Calculated properties

DFT (r2SCAN) run on I1 Tl1 (I-43m) finished: formation enthalpy = -0.60 eV/atom; vs measured: I1 Tl1 (Cmcm): formation enthalpy -29.7 kcal/mol (298 K)
PBEsol+DMFT at 600 K with J = 0.7 eV and a fixed double counting, paramagnetic run on CrFeNi2 (P4/mmm), j: 0.7, double counting: fixed, kelvin: 600 finished: DMFT gap in the paramagnetic phase = 0.0 eV, DMFT mass enhancement 1/Z = 2.8, Sommerfeld parameter γ per f.u. in dynamical mean-field theory (DMFT) = 52.4 mJ/(mol K²), largest long-lived local moment along one axis in paramagnetic DMFT = 1.9 μB, largest unscreened (instantaneous) local moment along one axis within DMFT = 2.76 μB
hybrid DFT (HSE06) run on Co1 Cu1 P2 S6 (P-31c) finished: computed band-gap energy = 1.42 eV
DFT-PBE run on Au2 Lu1 Yb1 (Fm-3m) finished: crystal density = 13.62 g cm⁻³, energy relative to competing phases = 24 meV/atom, cohesive energy per atom = 3.83 eV/atom, D(EF) = 0.95 per eV per atom
DFT (r2SCAN) run on Hf1 V2 (I41/amd) finished: average volume per atom = 16.8 Å^3/atom; vs measured: Hf1 V2 (Fd-3m): volume 16.80 Å³/atom (diffraction)
DFT-PBE run on Au1 Ca2 Pt1 (Fm-3m), compare: structure finished: DFT-PBE atomic volume = 22.76 Å^3/atom, GGA-PBE formation energy E_form = -0.838 eV/atom
DFT (r2SCAN) run on Ge2 Nb2 Ti1 (P4/mbm), spin-restricted finished: formation enthalpy = -0.61 eV/atom
DFT (r2SCAN) run on Al6 Ce2 Fe1 (Fm-3m) finished: formation enthalpy = -0.41 eV/atom
DFT (r2SCAN) run on Ge1 Ru1 Zr1 (Ima2) finished: average volume per atom = 16.5 Å^3/atom
DFT (r2SCAN) run on Bi4 Fe2 Mn2 O11 (P1) finished: average volume per atom = 13.6 Å^3/atom
r²SCAN+U run on CrMoO4 (C2/m) finished: average volume per atom = 10.4 Å^3/atom
DFT (r2SCAN) run on La2CdBi4 (P-4m2), no spin finished: modulus of rigidity = 23 GPa, Young modulus = 59 GPa
r²SCAN+rVV10 run on Ca2 Cl2 Se1 (P-3m1) finished: formation enthalpy = -2.60 eV/atom
DD-r²SCANH run on B1 N1 (R3m) finished: lowest direct band-to-band transition energy minus band gap in DD-r2SCANH = 2.29 eV
DFT (r2SCAN) run on HfTi2Cr3Ge3 (Pnma) finished: crystal density = 7.60 g cm⁻³, energy relative to competing phases = 26 meV/atom, cohesive energy per atom = 4.66 eV/atom, D(EF) = 0.47 per eV per atom
DFT (r2SCAN) run on H2 Mg1 O4 (P-1) finished: magnetization M = 0.00 μB per atom
DFT (r2SCAN) run on layered polysilane (SiH) finished: crystal density = 1.39 g cm⁻³, energy relative to competing phases = 38 meV/atom, cohesive energy per atom = 3.47 eV/atom
DFT (r2SCAN) run on Ca1 Hg1 Sb2 (P4/nmm) finished: formation enthalpy = -0.49 eV/atom
r²SCAN+rVV10 run on Br5 Cl1 Pd1 Tl2 (Cm) finished: magnetization M = 0.00 μB per atom
r²SCAN+rVV10 run on Cl6 Cu1 In1 Rb2 (I4/mmm) finished: computed band-gap energy = 0.00 eV
DFT (r2SCAN) run on Cd1 O4 Tl1 V1 (P63) finished: average volume per atom = 18.7 Å^3/atom
DFT-PBEsol run on NbPtGe (Pnma), compare: elements finished: V0 (PBEsol) = 15.74 Å^3/atom, formation energy calculated with the PBEsol functional = -0.595 eV/atom
DFT (r2SCAN) run on Ba2 Nb1 O6 Sc1 (P-3m1) finished: average volume per atom = 14.5 Å^3/atom
DFT (r2SCAN) run on Cu1 Mn1 Na1 S2 (Fdd2) finished: computed band-gap energy = 1.79 eV